Computed values

Within PET-OMat-S (machine-learned potential), CaZrBi2 (R-3m) is found to have an atomic volume of 30.3 A^3/atom.
Within rSCAN, CoRhTa (P6₃/mmc) (-1.5% biaxial strain in the (0001) plane) is found to have an atomic volume of 13.4 A^3/atom.
Within r2SCAN, Ba₄Ge₃O₁₀ (I4/mmm) (-1.5% uniaxial strain along [110]) is found to have an atomic volume of 13.0 A^3/atom.
CsCl-type CoSi (+4.5% shear strain between [001] and [110]) was studied in r2SCAN, where its density of states within about 0.2 eV of the Fermi energy equals 0.506 states/eV per atom, its mean Fermi speed equals 2.551 10⁵ m/s, its spin polarization around the Fermi energy equals -65.34 %, its maximum local spin moment equals 0.966 μ_B, its strain energy equals 6.744 meV atom⁻¹ and its τ equals 4.661 GPa.
Within LDA, Pt₃Se₈ (R-3) (remark: doubtful: it includes the strain energy of another functional's geometry) is found to have an E_f of -0.22 eV per atom.
Sc5Nb2O12 (C2/m) was studied in MACE-MPA-0 (machine-learned potential) (remark: without LO-TO splitting), where its maximum zone-center phonon frequency (no LO-TO splitting) equals 707 cm^-1.
Within GAM, CdTaHf (P4/nmm) is found to have an atomic volume of 20.9 A^3/atom.
BiZnCu (F-43m) was studied in PET-OMat-S (machine-learned potential), where its E_f equals 0.12 eV per atom.
Mo (-0.8% biaxial strain in the (111) plane) was studied in LDA, where its density of states within about 0.2 eV of the Fermi energy equals 0.621 states/eV per atom, its mean Fermi speed equals 8.230 10⁵ m/s, its unscreened plasma energy averaged over polarisation directions equals 9.187 eV, its intraband plasma energy for polarisation parallel to the basal plane equals 9.200 eV, its Drude plasma energy ħω_p along the c axis equals 9.162 eV and its ρ_0λ averaged over transport directions equals 5.576 10⁻¹⁶ Ω m². In experiments on Mo (Im-3m), the product of resistivity and mean free path is 7.7 10⁻¹⁶ Ω m² (film, 295 K, by Fuchs' model, Fuchs-Sondheimer fit of resistivity against thickness). In experiments on unstrained Mo (Im-3m), the plasma energy is 5.78 eV (from infrared Drude fit, optical) and the plasma energy is 7.46 eV (Drude fit by eye to infrared optical constants).
Zn₃Cd₂Se₅ (R3m) was studied in rSCAN, where its calculated band gap equals 1.19 eV.
Within LAK, CuRhScSi (F-43m) (on the lattice of ScRhCuAl) is found to have a calculated band gap of 0.00 eV.
Pb3Zr2SnO9 (P3m1) was studied in PBEsol, where its B_0 equals 133 GPa.